DFT results

[GFN1-xTB (tight binding)] SnSi5C6 (R3), ε_biax = +1.6% in the (0001) plane, all other strains zero: conduction-band effective mass = 0.63 m_0
[DFT (PBEsol)] In4Si3O12 (I-43d): conduction-band effective mass = 0.28 m_0
[r²SCAN+rVV10] CdSn5S6 (Pm), -0.75% biaxial strain in the (010) plane: conduction-band effective mass = 0.40 m_0
[DFT (r2SCAN)] rock-salt CaS (Fm-3m), (001)-plane biaxial strain: +0.75% (remark: doubtful): conduction-band effective mass = 0.43 m_0
[DFT (r2SCAN)] zinc lead telluride Zn3PbTe4 (P6_3mc): conduction-band effective mass = 0.18 m_0
[DFT (PBEsol)] Na6BiSbO8 (P2), -4.5% biaxial strain in the (100) plane, other dimensions held: conduction-band effective mass = 0.44 m_0
[DFT (PBE)] magnesium zinc oxide MgZnO2 (Pm), (010)-plane biaxial strain: +2%: conduction-band effective mass = 0.25 m_0
[DFT (PBEsol)] indium gallium telluride In3GaTe4 (I422), (001)-plane biaxial strain: +3% (remark: doubtful: the gap is so narrow that the bands may be inverted): conduction-band effective mass = 0.28 m_0
[rev-vdW-DF2] MgGeO2 (Cmc2_1): conduction-band effective mass = 0.42 m_0
[DFT (PBE)] Ge5SiN8 (R-3m), (11-20)-plane biaxial strain: +0.75% (remark: doubtful): conduction-band effective mass = 0.21 m_0
[DFT (PBE)] SnGeC6 (P-42m): conduction-band effective mass = 0.53 m_0
[DFT (PBE)] CaC2-type BaO2, under +1.8% shear between [001] and [100]: conduction-band effective mass = 0.59 m_0
[r²SCAN+rVV10] MnSbS3 (R-3), -2.4% biaxial strain in the (0001) plane, other dimensions held: conduction-band effective mass = 0.98 m_0
[DFT (r2SCAN)] zinc tin oxide Zn2SnO4 (Pbam), ε_biax = +1% in the (001) plane, all other strains zero: conduction-band effective mass = 0.20 m_0 [experimental value: unstrained Zn2SnO4 (Fd-3m): electron mass = 0.23 m_e]
[DFT (LDA)] Rb2TaNbO6 (Pmm2) (remark: doubtful): conduction-band effective mass = 0.47 m_0
[DFT (r2SCAN)] lead hafnium zirconium oxide Pb2HfZrO6 (I4mm), ε_biax = +2% in the (110) plane, all other strains zero: conduction-band effective mass = 0.34 m_0
[PBE+D3(BJ)] SrH4O3 (Pmc2_1), (100)-plane biaxial strain: -1.6%: conduction-band effective mass = 0.48 m_0
[DFT (PBE)] Cd6Te5Se (P31m), (0001)-plane biaxial strain: +2.4%: conduction-band effective mass = 0.05 m_0
[DFT (PBE)] scandium oxide Sc2O3 (R-3c), at a pressure of 4 GPa: conduction-band effective mass = 1.67 m_0
[DFT (PBE)] hafnium titanium oxide HfTi3O8 (P2/m), (001)-plane biaxial strain: -1.5% (remark: doubtful): conduction-band effective mass = 0.88 m_0
[GFN1-xTB (tight binding)] karrooite (MgTi2O5) (Cmcm), +1% biaxial strain in the (100) plane (remark: doubtful): conduction-band effective mass = 2.25 m_0
[DFT (PBE)] SnGeSi2O8 (Pmmm): conduction-band effective mass = 0.30 m_0
[DFT (PBE)] CdPb3STe3 (Pmm2): conduction-band effective mass = 0.47 m_0
[DFT (PBE)] indium gallium phosphide InGaP2 (P3m1), (10-10)-plane biaxial strain: -1.5%: conduction-band effective mass = 0.08 m_0 [experimental value: InGaP2 (alloy, F-43m): electron mass = 0.092 m_e (film, optically detected cyclotron resonance)]
[DFT (PBE)] β-Si3N4: conduction-band effective mass = 0.49 m_0 [experimental value: Si3N4 (amorphous): electron mass = 0.5 m_e (film, approximate value)]
[mBJ] Pb4SnTe5 (C2/m) (remark: doubtful): conduction-band effective mass = 0.16 m_0
[SCAN] KAs4O6I (P6/mmm): conduction-band effective mass = 0.37 m_0
[SCAN] GeS2 (Ibam), (001)-plane biaxial strain: -2.4%: conduction-band effective mass = 0.58 m_0
[DFT (LDA)] magnesium tin oxide Mg3SnO4 (Cm) (remark: doubtful): conduction-band effective mass = 1.15 m_0
[DFT (r2SCAN)] zirconium hafnium oxide ZrHfO4 (P2_12_12): conduction-band effective mass = 1.51 m_0
[r²SCAN+D3(BJ)] MgCdZn2O4 (Amm2), +1.5% uniaxial strain along [010]: conduction-band effective mass = 0.23 m_0
[PBE+D3(BJ)] Li2GeTeO6 (R3), (11-20)-plane biaxial strain: -1%: conduction-band effective mass = 0.54 m_0